Within TASK, KMgBiBr6 (P312, #149) (at p = 3 GPa) is found to have a CBM effective mass of 1.01 m0.

Within PET-OMat-S (machine-learned potential), Zr2MoGe6 (C222, #21) is found to have a G_Hill of 84.08 GPa, a Hill-averaged Young's modulus of 205.8 GPa, a polycrystalline Poisson's ratio ν (Hill average) of 0.224, a polycrystalline P-wave velocity of 5.572 km/s, a polycrystalline transverse sound velocity of 3.323 km/s and a Debye temperature ΘD from the average sound velocity of 423.4 K.

Within PET-MAD-S 1.6 (machine-learned potential), Zn3CdGa2N2O4 (P1, #1) (+1.5% axial strain in the [100] direction) is found to have a strain energy per atom of 1.698 meV/atom and an applied uniaxial stress (σ > 0 for tension) of 3.007 GPa.

Within DFT-PBEsol, SrPdSb2O6 (R3, #146) (fixed SrPdBi2O6 cell) is found to have a theoretical bandgap of 0.54 eV.

Au3BiO6 (Cmmm, #65) (fixed Cu3BiO6 cell) was studied in BEEF-vdW, where its near-Fermi-level density of states (DOS, window half-width ≈ 0.2 eV) equals 0.471 states/eV per atom.

Within DFT-HSE06, KCdCrBr6 (P312, #149) ((0001) plane strained biaxially by -1%) is found to have a theoretical bandgap of 3.20 eV.

Within DFT (LDA), cadmium metastannate (R-3, #148) (ordered, space group R-3, 62% unlike pairs) is found to have a theoretical bandgap of 0.00 eV. Measurements on CdSnO3 (Pnma) find a band gap of 3.0 eV (powder).

Hf3Ga2 (P4/mbm, #127) was studied in LAK, where its near-Fermi-level density of states (DOS, window half-width ≈ 0.2 eV) equals 0.940 states/eV per atom.